Computed values

| compound | symmetry | system | method | remark | result | lab value |
|---|---|---|---|---|---|---|
| YCoAl5 | P4/mmm | - | MACE-MPA-0 (machine-learned potential) | - | compression modulus 105 GPa | - |
| TiW3N4 | P-6m2 | - | DFT (PBEsol) | - | heat of formation -0.8 eV/atom | - |
| MgZnCd2Te4 | Amm2, no. 38 | - | r2SCAN meta-GGA | - | ρ 5.168 g/cm³; average nearest-neighbour interatomic distance 2.735 Å; cell parameter a 4.537 Å; lattice constant b 9.098 Å; lattice parameter c 12.84 Å; average bond length from Zn to its 4 closest atoms 2.691 Å | - |
| PbZn3S4 | I-42m, no. 121 | - | HSE06 hybrid DFT | - | computed energy band gap 2.2 eV | - |
| RuPd | P-3m1, no. 164 | - | r2SCAN meta-GGA | - | average volume per atom 14 Å³ per atom | - |
| HfTiAl2 | P4/mmm, no. 123 | +3% shear, axes [001] and [110] | DFT (PBEsol) | without LO-TO splitting | highest Γ-point phonon frequency 318 cm-1 | - |
| V2NbNi | P4/mmm, no. 123 | - | RPA@PBEsol | doubtful: it includes the strain energy of another functional's geometry | heat of formation 0.0 eV/atom | - |
| Pt3Au6ZnHg2 | Cmm2, no. 35 | biaxial ε_∥ = -2%, (100) plane | r2SCAN meta-GGA | - | longest Hg–X distance (X = first-shell neighbor) 3.007 Å; perpendicular strain ε_⊥ along the (100) normal 3.109 % | - |
| Nb3CuAu2Zn6 | Cmmm, no. 65 | -3.6% uniaxial deformation along [010] | vdW-DF2 | - | electronic DOS in a window of about ±0.4 eV centered on the Fermi energy 0.470 states/eV per atom; tension-positive uniaxial stress -1.644 GPa | - |
| YIn3N4 | P-43m, no. 215 | - | DFT (PBEsol) | - | birefringence Δn (n_e − n_o) 0.000 | - |
| ScInS2 | P63/mmc | - | PET-OMAD-S (machine-learned potential) | without LO-TO splitting | highest Γ-point phonon frequency 352 cm-1 | - |
| Mg4ZnO5 | Immm | at 6 GPa | WC | - | average volume per atom 9 Å³ per atom | - |
| Pt3AuAl8 | Pm-3m | - | PET-MAD-S 1.6 (machine-learned potential) | - | heat of formation -0.8 eV/atom | - |
| CuAgGaBO4 | I-4, no. 82 | - | MS1 | - | electronic DOS in a window of about ±0.2 eV centered on the Fermi energy 0.519 states/eV per atom | - |
| Co2GaGe | Fm-3m | +1.5% biaxial strain in the (001) plane | r2SCAN meta-GGA | - | average volume per atom 12 Å³ per atom | - |
| MgNb2O6 (magnesium niobate) | C2/m, no. 12 | - | MS0 | doubtful: it includes the strain energy of another functional's geometry | heat of formation -2.9 eV/atom | MgNb2O6 (Pbcn): formation enthalpy -2576 kJ/mol (powder, DSC heat of reaction of MgO with Nb2O5) |